anticotunnite magnesium silicide
functional: MACE-MPA-0 (machine-learned potential)
mean atomic volume: 19.6 Å³/atom
experiment: Mg2Si (Fm-3m): volume = 21.34 Å³/atom (diffraction)